DFT results

| crystal | space group | system | theory | remark | result | expt. |
|---|---|---|---|---|---|---|
| Cu2S | Pn-3m | - | DFT (PBEsol) | - | density 4.570 g/cm³; mean distance to the nearest neighbour 2.110 Å; lattice constant a 4.872 Å; mean distance from the S site to its 4 nearest neighbours 2.110 Å | Cu2S (chalcocite, monoclinic, P21/c): density = 5.7 g/cm³ |
| MgCu2SiO4 | P-3m1 | - | DFT-LDA | doubtful | density of states within about 0.2 eV of the Fermi level 0.342 states/eV per atom | - |
| Sr2Ca2Co3F14 | P-62m | - | PBE+U | - | largest spin moment on one atom 2.770 μB | - |
| LaYFe2O6 | P-3m1 | - | SevenNet-l3i5 (machine-learned potential) | not the ground state | bulk modulus 147 GPa | - |
| HfW2S3Se3 | - | sheet | DFT (PBEsol) | - | lattice constant a 3.309 Å; lattice constant b 17.28 Å; mean distance to the nearest neighbour 2.458 Å; height between the outermost atoms 3.507 Å; shortest distance from W to its first shell of neighbours 2.359 Å; longest distance from W to its first shell of neighbours 2.586 Å | - |
| zinc-blende InP | F-43m | - | DFT (PBE) | - | hole mass (harmonic mean over directions) 0.082 m_e | hole mass = 0.56 m_e (300 K) |
| Nb2CAs | Pmc21 | at 4.5 GPa | r2SCAN+rVV10 | - | density of states within about 0.2 eV of the Fermi level 0.390 states/eV per atom | - |
| Fe2PtNi2 | Cm | -1.5% biaxial strain in the (001) plane | DFT (PBEsol) | - | lattice constant a 8.295 Å; lattice constant b 2.565 Å; lattice constant c 6.287 Å; density 12.08 g/cm³; mean distance to the nearest neighbour 2.473 Å; shortest distance from Ni to its first shell of neighbours 2.449 Å | - |
| Al4As3Bi | P3m1 | - | DFT (PBE) | - | calculated band gap 0.00 eV | - |
| BaSe | Fm-3m | on the lattice of PbSe | HSE06@PBE | - | calculated band gap 2.28 eV | unstrained BaSe (NaCl type, Fm-3m): band gap = 3.42 eV (single crystal, 2 K, indirect, X conduction band to Gamma valence band) |
| ScGaN2 | P3m1 | - | MACE-MPA-0 (machine-learned potential) | - | volume 13.1 Å³ per atom | - |
| In3Cu5O4 | C2/m | at 20 GPa | DFT (PBE) | - | density of states within about 0.4 eV of the Fermi level 0.274 states/eV per atom | - |
| SiC3O8 | C2 | - | SevenNet-l3i5+D3(BJ) (machine-learned potential) | - | formation energy -1.32 eV per atom | - |
| AuCu2I3 | P3m1 | - | DFT-LDA | - | formation energy -0.28 eV per atom | - |
| TaWC2 | P4/mmm | +2.4% biaxial strain in the (001) plane | DFT (PBE) | - | volume 11.1 Å³ per atom | - |
| fluorite-type SrCl2 | Fm-3m | - | MACE-MPA-0 (machine-learned potential) | - | volume 28.9 Å³ per atom | volume = 28.30 Å³/atom (diffraction) |
| TiO2 | P3221 | - | HSE06 hybrid DFT | - | calculated smallest direct gap 5.020 eV | TiO2 (anatase, I41/amd): smallest direct gap = 3.5 eV |
| BaSrHf2O6 | P4/mmm | - | DFT (PBEsol) | - | volume 14.1 Å³ per atom | - |
| In2Ga5P7 | R3m | +3% uniaxial strain along [1-100] | DFT (PBEsol) | - | volume 21.9 Å³ per atom | - |
| Ga2AlP3 | I-4m2 | - | PET-MAD-S 1.6 (machine-learned potential) | - | volume 20.3 Å³ per atom | - |
| CoFe3 | P4/mmm | +1.5% biaxial strain in the (001) plane | DFT (PBEsol) | - | strain normal to the (001) plane -1.614 % | - |
| TaWN2 | Pmm2 | +2% biaxial strain in the (010) plane | DFT (PBE) | - | volume 10.9 Å³ per atom | - |
| MgZn3O4 | I-42m | +0.75% biaxial strain in the (100) plane | DFT (PBE) | - | volume 12.4 Å³ per atom | - |
| Rb2WTlF6 | Fm-3m | - | DFT (PBEsol) | - | lattice constant a 9.291 Å; density 5.575 g/cm³; mean distance to the nearest neighbour 2.338 Å | - |